First-principles data

| formula | symmetry | experiment | theory | remark | formation energy from the elements [eV/atom] |
|---|---|---|---|---|---|
| Ta$_3$Ru$_2$W | P4/mmm | - | r2SCAN | - | -0.33 |
| NbTa2C3 | P-3m1 | - | PBEsol | - | -0.67 |
| TiAgRu$_2$ | I$\bar{4}$m2 | - | PBE | - | 0.08 |
| BV2 | P-3m1 | - | PBEsol | - | -0.18 |
| MoTaCN | P3m1 | - | r2SCAN | - | -0.58 |
| hexagonal chromium disilicide | - | formation enthalpy = -0.347 eV/atom (C40) | r2SCAN | doubtful: it includes the strain energy of another functional's geometry | -0.23 |
| TaRhAl$_2$ | P4/mmm | - | PBE | - | -0.46 |
| ZrWN | P4/nmm | - | PBE | doubtful: it includes the strain energy of another functional's geometry | -0.15 |
| Ti2AlN | P63/mmc | - | PBEsol | - | -1.29 |
| B3N2Sb | I-4m2 | - | PBEsol | - | -0.04 |
| Ti$_2$RuAl | P4/mmm | - | LDA | - | -0.50 |
| ZrV$_2$C$_3$ | I4/mmm | - | PBEsol | - | -0.47 |
| WSi$_3$C$_4$ | P3m1 | - | PBEsol | - | 0.02 |
| Cr3Si-type Mo$_3$Al | - | - | MACE-MPA-0 (machine-learned potential) | - | -0.24 |
| Sc2InGaN4 | R-3m | - | PET-OMAD-S (machine-learned potential) | - | -1.01 |
| ScInN2 | P4/nmm | - | SevenNet-0 (machine-learned potential) | - | -0.83 |
| TaRuRhAl | P4mm | - | r2SCAN | - | -0.73 |
| HfTa2C3 | I4/mmm | - | r2SCAN | doubtful: it includes the strain energy of another functional's geometry | -0.89 |
| layered lithium cobaltate | R$\bar{3}$m | formation enthalpy = -679.6 kJ/mol (powder, 300 K) | PBE | - | -1.50 |
| V2AlC MAX phase | P63/mmc | formation enthalpy = -188.3 kJ/mol, or -0.4879 eV/atom (298 K, from measured equilibrium temperature) | PBE | - | -0.54 |
| VTaNbC$_3$ | I4mm | - | PBEsol | - | -0.57 |
| CuMgO2 | P-4m2 | - | MACE-MPA-0 (machine-learned potential) | - | -1.63 |
| MoCoCu$_2$ | P4mm | - | LDA | doubtful: it includes the strain energy of another functional's geometry | 0.14 |
| TiNbC2 | I41/amd | - | PET-OMAD-S (machine-learned potential) | - | -0.82 |